First-principles data

Measurements on NbLiO3 (R-3c) at ambient pressure find a volume of 10.29 Å³/atom (diffraction). According to DFT (PBEsol), paraelectric NbLiO3 (R-3c, no. 167) (at a pressure of 6 GPa) has a cell volume per atom of 10.2 Å³ per atom.

At the DFT (PBE) level, Al2YLaO6 (Fm-3m, no. 225) shows an effective mass of electrons of 0.50 m0.